DD-r2SCANH predicts that SrN₃Br (space group #11) has a calculated smallest direct gap of 6.635 eV.
DFT (r2SCAN) predicts that BaPdGe3 (space group I4mm) (-3% uniaxial strain along [110]) has an average transverse strain of 0.941 %.
AM05 gives BaAgCuZn (space group #160) (remark: doubtful) a Fermi velocity averaged over the Fermi surface of 5.776 10⁵ m/s.
DFT (r2SCAN) gives MnCo₂Ga₃ (space group #123) ((110) in-plane biaxial strain of -3.6%, no out-of-plane cell relaxation) a density of electronic states g(E) within roughly 0.2 eV on either side of the Fermi level of 0.353 states/eV per atom, a DOS spin polarization near EF of -11.73 %, a largest local magnetic moment (spin contribution) of 2.921 μ_B, an energy relative to the unstrained structure of 36.08 meV atom⁻¹ and a mean in-plane stress σ∥ (positive = tensile) of -14.41 GPa.
DFT (r2SCAN) gives LuWO₄ (space group #13) (pressure: 20 GPa) (remark: without LO-TO splitting) a maximum zone-center phonon frequency (no LO-TO splitting) of 906 1/cm.
DFT (PBEsol) gives Ba2CuAuO4 (space group C2/m) a calculated VBM–CBM gap of 0.89 eV.
MGGAC gives KInS₂ (space group #156) a CBM effective mass of 0.28 mₑ.
r2SCAN+D4 predicts that Sr₂P₂O₇ (space group #12) has a lowest optical-branch frequency at the BZ center (negative for an imaginary mode) of 44.93 1/cm, a mean electronic dielectric constant ε∞ of 2.575 and a static refractive index n(0) averaged over directions of 1.605.
DFT (r2SCAN) gives ZnSnP₂ (space group #115) (under biaxial strain of +1.6% in the (001) plane) a mean atomic volume of 22.9 Å^3/atom.
HISS+SOC gives Ba₃HfTiSnO₉ (space group #156) (remark: doubtful: it includes the strain energy of another functional's geometry) an energy of mixing ΔE_mix (reference states: Ba₃HfSn₂O₉ and Ba₃HfTi₂O₉, both in space group P3̄m1) of -1.088 meV atom⁻¹.
MACE-MPA-0 (machine-learned potential) predicts that V₂SbS (space group #160) has a formation energy of -0.32 eV/atom.
DFT (PBEsol) predicts that GaAl₅P₅As (space group #8) ((001) in-plane biaxial strain of +2%, no out-of-plane cell relaxation) (remark: without LO-TO splitting) has a maximum zone-center phonon frequency (no LO-TO splitting) of 422 1/cm.
DFT (r2SCAN) gives MgRh₂In (space group #225) an electron-phonon coupling parameter of 0.093 and an electron mean free path at 300 K of 34.88 nm.
rev-vdW-DF2 gives Na2YBiO4 (space group P2/m) (at 5 GPa) a calculated VBM–CBM gap of 2.33 eV.
hybrid DFT (HSE06) gives LaIrIn3 (space group I4mm) (remark: without LO-TO splitting) a maximum zone-center phonon frequency (no LO-TO splitting) of 190 1/cm.
DFT (r2SCAN) gives Zn6S3Se2Te (space group P3m1) (+1.5% biaxial strain in the (0001) plane, other dimensions held) an energy relative to the unstrained structure of 4.738 meV atom⁻¹ and a mean in-plane stress σ∥ (positive = tensile) of 2.215 GPa.
hybrid DFT (HSE06) gives Ga3SbN3As (space group P3m1) (remark: without LO-TO splitting) a maximum zone-center phonon frequency (no LO-TO splitting) of 733 1/cm.
HISS gives RhSn₂ (space group #225) a mean atomic volume of 20.7 Å^3/atom. When RhSn2 (I4/mcm) is measured, the volume is 19.25 Å³/atom (diffraction).
hybrid DFT (HSE06) gives CdS (space group #160) a calculated smallest direct gap of 2.139 eV. In experiments on CdS (wurtzite, P63mc), the band gap is 2.42 eV (at Γ).
rev-vdW-DF2 predicts that Li₂In₂S₃Se (space group #5) has a directionally averaged hole effective mass (harmonic mean) of 0.565 mₑ.
hybrid DFT (HSE06) predicts that SrAuSb (space group F-43m) has a calculated VBM–CBM gap of 0.00 eV.
hybrid DFT (HSE06) predicts that ordered Sn₀.₂₅Si₀.₇₅ (space group #166) (under biaxial strain of +1.5% in the (0001) plane) has a calculated VBM–CBM gap of 0.74 eV.
DFT (r2SCAN) predicts that CaAuZn2Si (space group I4mm) has a mean atomic volume of 18.7 Å^3/atom.
r2SCAN+D3(BJ) predicts that Pd₃PtS₈ (space group #164) has a calculated density of 6.002 g/cm3, a mean nearest-neighbour distance of 2.384 Å, a lattice parameter a of 7.103 Å, a unit cell dimension c of 4.881 Å, a mean separation ⟨d⟩ between palladium and its 6 closest neighbors of 2.393 Å and a mean separation ⟨d⟩ between platinum and its 6 closest neighbors of 2.383 Å.
PET-OMAD-S (machine-learned potential) gives Ba2IrCu (space group R3m) (at 2 GPa) a mean atomic volume of 31.2 Å^3/atom.
r2SCAN+SOC predicts that Mg₃La (space group #194) has a density of electronic states g(E) within roughly 0.2 eV on either side of the Fermi level of 0.883 states/eV per atom.
DFT (PBEsol) gives Zr6ZnSn (space group Pm-3) a density of electronic states g(E) within roughly 0.2 eV on either side of the Fermi level of 1.110 states/eV per atom, a Voigt–Reuss–Hill shear modulus of 55.97 GPa, an E_Hill of 143.1 GPa, an elastic stiffness coefficient c11 of 204.1 GPa, an elastic stiffness coefficient c12 of 59.29 GPa and an elastic stiffness coefficient c44 of 47.07 GPa.
DFT (r2SCAN) predicts that hexagonal WSi₂ has an elastic stiffness coefficient c44 of 155.3 GPa, a Hill-averaged Poisson ratio of 0.218, a longitudinal sound velocity vl (polycrystalline) of 6.780 km/s, a speed of sound (shear waves, polycrystal) of 4.071 km/s and an elastic Debye temperature θD of 565.1 K. Measurements on WSi2 (I4/mmm) find a Poisson's ratio of 0.14 and a Debye temperature of 715 K.
DFT-LDA gives ordered GaAs₀.₅P₀.₅ (space group #65) a highest phonon frequency at q = 0 for the cell used in the calculation of 396.3 1/cm and an energy of mixing ΔE_mix (reference states: GaAs and GaP, both in space group P42/mnm) of 3.247 meV atom⁻¹.
DFT (PBEsol) gives chalcopyrite ZnSnSb₂ (under biaxial strain of +0.75% in the (110) plane) a mean atomic volume of 31.3 Å^3/atom.
AM05 predicts that HfZr3O8 (space group Pm) (remark: doubtful: it includes the strain energy of another functional's geometry) has an energy of mixing ΔE_mix (reference states: HfO₂ and ZrO₂, both in space group Pnma) of 0.517 meV atom⁻¹.
DFT (r2SCAN) gives Ca6Se3O2 (space group C2/m) (-1% biaxial strain in the (001) plane) a lowest optical-branch frequency at the BZ center (negative for an imaginary mode) of 80.46 1/cm.